DFT results

RPBE//rev-vdW-DF2 predicts that Nb₃Cl₇ (space group Cmce) (remark: not checked against measurements) has a formation energy of -1.2 eV per atom.
rev-vdW-DF2 gives Al₃Ir (space group P6₃/mmc) a formation energy of -0.7 eV per atom.
In the lab, ZrCl (R-3m) shows a formation enthalpy of -63 kcal/mol (single crystal, 298.15 K). r2SCAN+rVV10//rev-vdW-DF2 predicts that ZrCl (space group R3̄m) (remark: not checked against measurements) has a formation energy of -1.6 eV per atom.
Measurements on AlB2 (P6/mmm) find a formation enthalpy of -66.94 kJ/mol (298 K). RPBE//rev-vdW-DF2 gives AlB₂ (space group P6/mmm) (remark: not checked against measurements) a formation energy of 0.0 eV per atom.
optB88-vdW//rev-vdW-DF2 predicts that Al₃Hf₅ (space group P6₃/mcm) (remark: has imaginary modes) has a formation energy of -0.3 eV per atom.
When AlN (P63mc) is measured, the formation enthalpy is -302 kJ/mol. RPBE//rev-vdW-DF2 gives AlN (remark: not checked against measurements) a formation energy of -1.2 eV per atom.
As measured, Al3Ti (γ, I4/mmm) has a formation enthalpy of -142.3 kJ/mol, or -0.3687 eV/atom. RPBE on rescaled r2SCAN geometries predicts that Al₃Ti (space group I4/mmm) has a formation energy of -0.4 eV per atom.
optB88-vdW//rev-vdW-DF2 predicts that B₁₃N₂ (space group R3̄m) (remark: not checked against measurements; has imaginary modes) has a formation energy (from α-boron and N₂ gas) of -0.2 eV per atom.
optB88-vdW//rev-vdW-DF2 gives TiP₂ (space group Pnma) (remark: not checked against measurements) a formation energy (from solid Ti and black phosphorus) of -0.8 eV per atom.
optB88-vdW//rev-vdW-DF2 predicts that ZrI₄ (space group C2/c) (remark: not checked against measurements; has imaginary modes) has a formation energy (from solid Zr and I₂ gas) of -1.3 eV per atom.
Experimentally, AlNi3 (Pm-3m) has a formation enthalpy of -150.8 kJ/mol (α'). r2SCAN predicts that AlNi₃ (space group Pm3̄m) (remark: run without spin, though r2SCAN would give the crystal moments) has a formation energy of -0.4 eV per atom.
RPBE//rev-vdW-DF2 predicts that o-SiP (remark: not checked against measurements) has a formation energy (from solid Si and black phosphorus) of -0.2 eV per atom.
When MoSi2 (I4/mmm) is measured, the formation enthalpy is -131.8 kJ/mol, or -0.4553 eV/atom (tetragonal, 298 K). rev-vdW-DF2 in VASP gives α-MoSi₂ (space group I4/mmm) a formation energy of -0.5 eV per atom.
In experiments on ScF3 (Pm-3m), the formation enthalpy is -1658 kJ/mol (298 K). r2SCAN+rVV10//rev-vdW-DF2 gives ScF3 (space group R-3c) (remark: not checked against measurements; has imaginary modes; counts from a magnetic state of an element, which rev-vdW-DF2 finds nonmagnetic) a formation energy of -4.3 eV per atom.
Experimentally, Al3Zr5 (I4/mcm) has a formation enthalpy of -384 kJ/mol (Knudsen effusion). optB88-vdW//rev-vdW-DF2 gives Al₃Zr₅ (space group I4/mcm) a formation energy of -0.4 eV per atom.
optB88-vdW//rev-vdW-DF2 predicts that BN (space group P-6m2) (remark: not checked against measurements) has a formation energy (from α-boron and N₂ gas) of -1.4 eV per atom.